formula  space group  system  functional  result  lab value
InGa2Al2P5  Cm, No. 8  -  evGW@r2SCAN  calculated band gap 2.42 eV  -
ScGaAl2N4  P3m1, No. 156  ε_[0001] = +0.5%, uniaxial  PET-OMat-S (machine-learned potential)  volume 11.9 Å³ per atom  -
Au3Sn6BiSb2  C2/m, No. 12  -  PBEsol  density of states within about 0.4 eV of the Fermi level 0.473 states/eV per atom; highest zone-centre vibration of the computed cell 129.2 cm⁻¹; energy of mixing from AuSn2Sb and AuSn2Bi in the R-3m structure 0.808 meV/atom  -
V2ZrS5Te  P3m1  -  HSE06+D3(BJ)  magnetic moment 0.22 μB per atom  -
NaCl-type BaO  -  -  GW (G0W0 from PBEsol)  calculated smallest direct gap 3.197 eV  smallest direct gap = 3.98 eV (NaCl type, single crystal, 2 K, direct gap at X point)
Mg2NbPd3  P4/mmm, No. 123  -  HSE06  calculated band gap 0.00 eV  -
ScAl3N4  R3m, No. 160  (0001)-plane biaxial strain: -0.75%  r2SCAN  static dielectric constant 9.4  Al0.75Sc0.25N (wurtzite, P63mc): static permittivity = 12.5 (film, along c, impedance spectroscopy)
Rb2MgI4  I4/mmm  -  BLYP  elastic constant C13 7.33 GPa; elastic constant C33 18.88 GPa; elastic constant C44 3.44 GPa; Poisson's ratio (Hill average) 0.303; longitudinal speed of sound in a polycrystal 2.128 km/s; transverse speed of sound in a polycrystal 1.131 km/s  -
Fe2CoGe  P4/mmm, No. 123  +1% (100) biaxial strain, out-of-plane dimension fixed  HISS  magnetic moment 2.01 μB per atom  unstrained Fe2CoGe (F-43m): saturation moment per atom = 1.35 μB (polycrystal, 5 K, SQUID magnetometry at 5 T)
cubic BaZrO3  -  -  r2SCAN  density 6.176 g/cm³; mean distance to the nearest neighbour 2.277 Å; mean distance from Zr to its 6 nearest neighbours 2.103 Å  density = 6.24 g/cm³ (cubic perovskite)
HfCuGeSi  P4/nmm  -  PBEsol  bulk modulus 139 GPa  -
Cs2Li2SeTe  P4mm, No. 99  -  SevenNet-0 (machine-learned potential)  lowest optical phonon at the zone centre (negative if imaginary) 46.35 cm⁻¹  -